compound  space group  case  measured  functional  remark  result
Cu1 In3 P2 Te2  P-4m2  (001)-oriented surface  -  DFT (r2SCAN)  -  ionization potential (IP) 5.7 eV
SmBi2O4Br  P4/mmm  -  -  HSEsol  4f levels left out  calculated E_g 2.0 eV
Ta6ReAu  Pm-3  -  -  r2SCAN+rVV10  -  bulk elastic modulus 243 GPa
Bi3 La1 Te6  R3m  -  -  hybrid DFT (HSE06)  -  total magnetic moment per atom 0.0 Bohr magnetons per atom
Hf1 N4 Ti2  Cmcm  interstitial boron  -  DFT (r2SCAN)  -  E_bind (single B interstitial) 2.46 eV; excess volume of the cell with one added B atom over the pristine cell 2.6 Å^3; M_tot(host cell + one B atom) − M_tot(host cell) 0.00 μB
Ni1 Pt8  I4/mmm  -  -  DFT (r2SCAN)  -  atomic volume 15 Å3/atom
Eu4In2N  I41/amd  (001) surface  -  DFT (r2SCAN)  -  E_vac − E_F 3.0 eV
D024 HfPd3  -  -  -  r2SCAN+rVV10  -  elongation of the equilibrium morphology 1; equilibrium crystal shape (ECS) flatness 1.046; Wulff area fraction of the main facet family 29 %; average surface energy γ_avg of the Wulff particle 2.38 J/m2; ΔE_f (5 nm particle) -0.605 eV atom⁻¹; particle sphericity from the Wulff construction 0.96
HfZrCN  R3m  -  -  DFT (r2SCAN)  -  elongation of the equilibrium morphology 1; equilibrium crystal shape (ECS) flatness 1; Wulff area fraction of the main facet family 100 %; average surface energy γ_avg of the Wulff particle 1.674 J/m2; ΔE_f (5 nm particle) -1.352 eV atom⁻¹; particle sphericity from the Wulff construction 0.81
Au1 Sb3 Zr2  P-4m2  -  -  r2SCAN+rVV10  -  shear modulus G 45 GPa; Young modulus 119 GPa
α-ditantalum carbide  -  (0001)-oriented surface  -  the study of adsorption in HSE06+D4 (starting from r2SCAN's structures)  -  O* adsorption energy ΔE_ads (hybrid DFT, HSE06+D4) -2.77 eV
N2 Sc3 Si1  P63/mmc  -  -  DFT (PBEsol)  -  shear modulus G 114 GPa; Young modulus 273 GPa
face-centered cubic praseodymium  -  (100)-oriented surface  Pr (P63/mmc): work function 2.7 eV (mean of literature values)  DFT (r2SCAN)  -  E_vac − E_F 2.7 eV
Mg2 Te3 Zn1  Cc  -  -  hybrid DFT (HSE06)  -  calculated lowest direct bandgap 2.85 eV; calculated fundamental gap including spin–orbit effects 2.56 eV; mass per unit volume 4.28 g/cc; formation energy with respect to competing phases 11 meV per atom
Li2TaO3  Immm  (101) surface  -  r2SCAN+rVV10  -  surface energy 1.2 J/m2
Ca1 O7 Ti3  Pnma  -  -  r2SCAN+U  -  mass per unit volume 3.37 g/cc; formation energy with respect to competing phases 100 meV per atom
Ba1 O18 V13  P1  -  Ba1 O18 V13 (R-3): volume 10.09 Å³/atom (diffraction)  r2SCAN+U  -  atomic volume 11 Å3/atom
N3 V1 Zn2  Cmc21  -  -  r2SCAN+rVV10  -  bulk elastic modulus 175 GPa
Li1 Sn3 Te4  I4/mmm  -  -  r2SCAN+rVV10  -  total magnetic moment per atom 0.0 Bohr magnetons per atom
C1 S1 Sc2  R-3m  -  -  hybrid DFT (HSE06)  -  calculated E_g 0.2 eV
Cu2 O2 Sr1  I41/amd  NM calculation  Cu2 O2 Sr1 (I41/amd): band gap 3.3 eV  DFT (r2SCAN)  -  calculated E_g 2.1 eV
L12 Ni3Ga  -  -  -  OFR2  -  mass per unit volume 9.27 g/cc; Fermi-level density of states 0.65 per eV per atom
Fe6 Ga6 Sm1  Immm  -  -  DFT (r2SCAN)  -  ΔH_f -0.3 eV atom⁻¹
B2 Ge1 Mo5  I4/mcm  (001)-oriented surface  -  PET-MAD  -  ΔE_ads of undissociated CO (relaxed and computed with an ML potential) -2.66 eV